Al4Ni2CoRu [R-3m, rhombohedral], +1.6% biaxial strain in the (0001) plane by PBE => εzz (z normal to the (0001) plane) -0.796 %
TiZrHfN3 [P3m1, trigonal], +2.4% biaxial strain in the (0001) plane, other dimensions held by optB88-vdW => D(E) averaged from about 0.2 eV below to about 0.2 eV above EF 0.380 states/eV per atom
ZrTi2VSi4 [Pmmm], at 6 GPa by r2SCAN => D(E) averaged from about 0.2 eV below to about 0.2 eV above EF 0.521 states/eV per atom
AlCr2B2 MAB phase by r2SCAN => D(E) averaged from about 0.2 eV below to about 0.2 eV above EF 0.496 states/eV per atom
Zr2PbSrO6 [Pmm2, orthorhombic] by SevenNet-l3i5 (machine-learned potential) => mean atomic volume 15.1 Å³ per atom
ordered In0.75Ga0.25Sb [P-43m, cubic] by PBEsol (remark: doubtful) => shear modulus (VRH average) 19.06 GPa, Young's modulus (Voigt–Reuss–Hill average) 50.11 GPa, c11 63.12 GPa, c12 36.01 GPa, c44 23.95 GPa, Voigt-Reuss-Hill Poisson ratio ν_VRH 0.315
AlY3Si6N8O6 [Cm, monoclinic], on the lattice of Y3ScSi6N8O6 by PBEsol => average nearest-neighbour interatomic distance 1.764 Å, average distance from the Al site to its 9 nearest neighbors 2.443 Å
strontiofluorite (SrF2) by r2SCAN => mean atomic volume 16.2 Å³ per atom; vs observed: volume = 16.26 Å³/atom (diffraction)
MgGePBi [R3m, rhombohedral], +1.6% uniaxial strain along [1-100] by PBE (remark: doubtful) => D(E) averaged from about 0.2 eV below to about 0.2 eV above EF 0.384 states/eV per atom
SnMgTe2 [P4/mmm, tetragonal] by r²SCAN+rVV10 => mean atomic volume 29.1 Å³ per atom
TiSiC2 [P3m1, trigonal], +0.8% biaxial strain in the (0001) plane by PET-OMAD-S (machine-learned potential) => strain energy 1.615 meV atom⁻¹, average in-plane normal stress (+ tensile, − compressive) 2.714 GPa
Sb4AlGaN3P3 [P3m1, trigonal] by PBEsol+D3(BJ) (remark: doubtful: it includes the strain energy of another functional's geometry) => formation energy 0.22 eV/atom